According to HSE06, cubic PdTe [F4̄3m] has a DOS within ~0.2 eV of E_F of 0.649 states/eV per atom, a mean Fermi velocity ⟨v_F⟩ of 9.296 10⁵ m/s and a relative energy vs. the P63/mmc polymorph of 259.6 meV atom⁻¹. At the PBEsol level, trigonal CMg₂NSn₄ [P3̄m1] shows a DOS within ~0.2 eV of E_F of 0.414 states/eV per atom. At the r2SCAN level, monoclinic HfSe₄Ta₂ [C2/m] shows a ΔH_f of -0.99 eV atom⁻¹. At the PBEsol+DMFT level, hexagonal AlPtV [P6₃/mmc] shows a maximum long-time d-shell magnetic moment in the paramagnetic phase of 1.731 Bohr magnetons, a maximum instantaneous local moment of a d shell of 2.468 Bohr magnetons and a mass enhancement m*/m of 2.883. According to rev-vdW-DF2, β-InSe (+3.38% shear strain between [11-20] and [1-100]) has a strain energy per atom of 2.216 meV atom⁻¹ and a shearing stress (τ) of 0.695 GPa. At the optB88-vdW level, Hf2MoPt [P4/mmm] shows a DOS within ~0.2 eV of E_F of 0.693 states/eV per atom, a mean Fermi velocity ⟨v_F⟩ of 4.042 10⁵ m/s, a shear modulus (VRH average) of 65.64 GPa, a VRH-averaged elastic modulus E of 175.0 GPa, an elastic constant C11 of 272.5 GPa and an elastic constant C12 of 141.8 GPa. According to SCAN, tetragonal AlPd₂Pt₂ [I4/mmm] has a DOS within ~0.2 eV of E_F of 0.912 states/eV per atom. At the PBEsol level, trigonal As₄CaCu₅ [P3̄m1] shows a volume of 17.0 Å³/atom. At the HSE06 level, La3In4Ge2 [C2/m] (+3% biaxial strain in the (001) plane) shows a theoretical bandgap energy of 0.00 eV. At the PBEsol level, tetragonal Bi₂Fe [I4/mcm] (spins up-down-up-down) shows a mean nearest-neighbour distance of 2.889 Å. According to MACE-MPA-0 (machine-learned potential), rhombohedral AgAl₄CoRh₂ [R3̄m] (remark: without LO-TO splitting) has a maximum zone-center phonon frequency (no LO-TO splitting) of 320 1/cm. According to r2SCAN, Ag4Mg5Tl [P4/mmm] (+3% biaxial strain in the (001) plane) has a reflectance R at λ = 589 nm of 82.76 %, a real part of the complex refractive index at 589 nm of 1.108, a k at 589 nm of 4.612, a real part of the complex refractive index at 193 nm of 0.540 and a k at 193 nm of 1.368. At the r2SCAN level, Mn2Co3PtNi2 [Pmm2] shows a DOS within ~0.2 eV of E_F of 0.577 states/eV per atom, a spin polarisation near the Fermi level of -46.12 %, a shear modulus (VRH average) of 64.34 GPa, a VRH-averaged elastic modulus E of 172.8 GPa, a largest local magnetic moment (spin contribution) of 3.689 Bohr magnetons and a Poisson's ratio (Hill) of 0.343. According to HSE06, Hf2Mn2N [Cmmm] (on the lattice of Hf2Ti2N) has a magnetic moment per atom of 1.40 μB per atom. According to PBEsol, TiNb4 [C2/m] (-0.8% uniaxial strain along [100]) has a DOS within ~0.2 eV of E_F of 1.489 states/eV per atom, a strain energy per atom of 0.512 meV atom⁻¹ and an applied uniaxial stress (σ > 0 for tension) of -0.945 GPa. According to PBEsol+DMFT, IrCo3Ru [R3m] has a maximum long-time d-shell magnetic moment in the paramagnetic phase of 0.644 Bohr magnetons, a maximum instantaneous local moment of a d shell of 1.605 Bohr magnetons and a mass enhancement m*/m of 1.758. According to PBEsol, B2 CoFe [Pm-3m] (+0.8% uniaxial strain along [001]) has a volume of 11.0 Å³/atom. Experimentally, unstrained CoFe (Pm-3m) has a volume of 11.66 Å³/atom (diffraction). At the PBEsol level, triclinic ordered Zn₀.₄Cd₀.₂Hg₀.₄Se₀.₄Te₀.₆ [P1] (P1 order with 54% unlike pairs) shows a ΔH_f of -0.35 eV atom⁻¹. At the MS1 level, rhombohedral F₆FeRb [R3̄] shows a theoretical bandgap energy of 1.93 eV. At the SOGGA level, orthorhombic CoCsS₂ [Immm] (-2.25% biaxial strain in the (100) plane) shows a DOS within ~0.2 eV of E_F of 0.855 states/eV per atom, a spin polarisation near the Fermi level of -30.28 % and a largest local magnetic moment (spin contribution) of 0.724 Bohr magnetons. At the SevenNet-l3i5 (machine-learned potential) level, Mg2AgO6Cl [R3] (remark: doubtful: it relaxed to a cell whose proportions differ from the given one's by over 8%; without LO-TO splitting) shows a maximum zone-center phonon frequency (no LO-TO splitting) of 816 1/cm. At the PET-OMAD-S (machine-learned potential) level, rhombohedral Au₂BiSe [R3̄m] shows a lowest optical-branch frequency at the BZ center (negative for an imaginary mode) of -32.20 1/cm. According to PBEsol, monoclinic Br₃Cs₂I₂Tl₃ [C2/m] has a hole eff. mass (directional harmonic avg.) of 0.778 m_e. According to BEEF-vdW, trigonal Ca₃Cu₂P₄Zn₂ [P3̄m1] has a volume of 19.3 Å³/atom. Experimentally, it has a volume of 18.71 Å³/atom (diffraction).